DFT results

Task: estimate the PBEsol result for Mn6PtNiN2 (P4/mmm).
Answer: formation energy -0.26 eV/atom

Q: What does MEAM (force field) give for 2H-AlN (at 3 GPa)?
A: The volume is 10.3 Å³/atom.
In the lab, AlN (P63mc) at ambient pressure shows a volume of 10.43 Å³/atom (diffraction).

Task: estimate the PBEsol result for Si$_4$Ge$_3$C (P$\bar{4}$3m, No. 215).
Answer: lattice constant a 5.234 Å, density 3.963 g/cm³ and mean distance to the nearest neighbour 2.143 Å

Q: What does r2SCAN give for Ta$_2$Nb$_3$C$_5$ (Immm, No. 71) (remark: doubtful)?
A: The density of states within about 0.2 eV of the Fermi level is 0.327 states/eV per atom.

Q: What does PET-MAD-S 1.6 (machine-learned potential) give for ZrPdSi$_2$ (Pmn2$_1$, No. 31) (-1% uniaxial strain along [001])?
A: The energy relative to the unstrained cell is 1.014 meV/atom and the uniaxial stress, positive in tension is -2.047 GPa.

Q: What does RPBE give for La2Ru6InSi3 (Pmm2) (remark: doubtful: it includes the strain energy of another functional's geometry)?
A: The formation energy is -0.40 eV/atom.

Q: What does LDA give for Ge2SbAlS5 (P3m1)?
A: The formation energy is -0.56 eV/atom.

Q: What does HSE06 give for Li2GeS3 (Cc)?
A: The calculated smallest direct gap is 3.471 eV.

Task: estimate the SCAN result for GeSiO$_4$ (Ima2, No. 46).
Answer: calculated band gap 4.89 eV

Task: estimate the SevenNet-l3i5 (machine-learned potential) result for SiGe (P3m1, No. 156).
Answer: shear modulus (Hill average) 39.49 GPa, Young's modulus (Hill average) 101.4 GPa, elastic constant C11 133.3 GPa, elastic constant C12 51.31 GPa, elastic constant C13 49.09 GPa and elastic constant C33 139.0 GPa

Task: estimate the r2SCAN result for InBGe (P63/mmc) (remark: doubtful: the k-mesh, or the interpolation on it, may be too coarse).
Answer: density of states within about 0.2 eV of the Fermi level 0.271 states/eV per atom

Q: What does PBEsol give for CdHg3Zn2Te6 (P3m1)?
A: The volume is 32.3 Å³/atom.

Q: What does PBE+D3(BJ) give for SbTaAs$_2$Cl$_2$ (P3m1, No. 156) (at 2 GPa)?
A: The volume is 21.5 Å³/atom.

Q: What does PBE give for YScO$_3$ (P3m1, No. 156)?
A: The density is 4.794 g/cm³, the mean distance to the nearest neighbour is 2.172 Å, the lattice constant a is 3.543 Å, the lattice constant c is 5.794 Å and the mean distance from the Sc site to its 7 nearest neighbours is 2.298 Å.
Measurements on YScO3 (perovskite, Pnma) find a density of 4.931 g/cm³ (from unit-cell volume).

Task: estimate the r2SCAN result for PTaF$_8$ (Cmmm, No. 65) (at 1.5 GPa).
Answer: calculated band gap 2.54 eV

Q: What does vdW-DF-cx give for Co3Au3Sn2 (R-3m)?
A: The density of states within about 0.2 eV of the Fermi level is 0.938 states/eV per atom, the spin polarisation near the Fermi level is -55.26 % and the largest spin moment on one atom is 1.618 μB.